First-principles data

Task: estimate the r²SCAN, Reuss's bound at 300 K result for orthorhombic beryllium silicon nitride (Pna21, no. 33).
Answer: r2SCAN-calculated K_Reuss at room temperature 227.3 GPa

Task: estimate the r²SCAN, Reuss's bound at 300 K result for AsC2Th2 (C2/c, no. 15).
Answer: r2SCAN-calculated K_Reuss at room temperature 103.4 GPa

Experiment gives AlSb (F-43m) a bulk modulus of 59.2 GPa.
Q: What does r²SCAN+rVV10, Reuss's bound at 300 K give for AlSb (F-43m)?
A: The r2SCAN-calculated K_Reuss at room temperature is 56.3 GPa.

Task: estimate the r²SCAN, Reuss's bound at 300 K result for B2CoW2 (Immm, no. 71).
Answer: r2SCAN-calculated K_Reuss at room temperature 347.1 GPa

Measurements on Ti2GaN (P63/mmc) find a bulk modulus of 189 GPa (powder, synchrotron XRD in a diamond anvil cell to 50 GPa).
Q: What does r²SCAN, Reuss's bound at 300 K give for Ti2GaN (P63/mmc)?
A: The r2SCAN-calculated K_Reuss at room temperature is 164.2 GPa.

Q: What does r²SCAN, Reuss's bound at 300 K give for BCaNi4 (P6/mmm, no. 191)?
A: The r2SCAN-calculated K_Reuss at room temperature is 140.8 GPa.

Task: estimate the r²SCAN, Reuss's bound at 300 K result for zinc cyanamide (ZnCN2) (I-42d, no. 122).
Answer: r2SCAN-calculated K_Reuss at room temperature 57.9 GPa

Task: estimate the r²SCAN, Reuss's bound at 300 K result for Co3Ga2Mn3 (R3m, no. 160).
Answer: r2SCAN-calculated K_Reuss at room temperature 135.6 GPa

Task: estimate the r²SCAN, Reuss's bound at 300 K result for Al9GdNi3 (R32, no. 155).
Answer: r2SCAN-calculated K_Reuss at room temperature 107.9 GPa

Q: What does r²SCAN, Reuss's bound at 300 K give for In2NdRh (Cmcm, no. 63)?
A: The r2SCAN-calculated K_Reuss at room temperature is 84.1 GPa.

Q: What does r²SCAN, Reuss's bound at 300 K give for MoPRh (Pnma, no. 62)?
A: The r2SCAN-calculated K_Reuss at room temperature is 242.9 GPa.

Q: What does r²SCAN, Reuss's bound at 300 K give for Th2Zn17-type Al2Fe15Sm2?
A: The r2SCAN-calculated K_Reuss at room temperature is 115.3 GPa.

Q: What does r²SCAN, Reuss's bound at 300 K give for As2CaO6 (P-31m, no. 162)?
A: The r2SCAN-calculated K_Reuss at room temperature is 115.9 GPa.

Task: estimate the r²SCAN, Reuss's bound at 300 K result for dicobalt boride (Co2B) (I4/mcm, no. 140).
Answer: r2SCAN-calculated K_Reuss at room temperature 263.8 GPa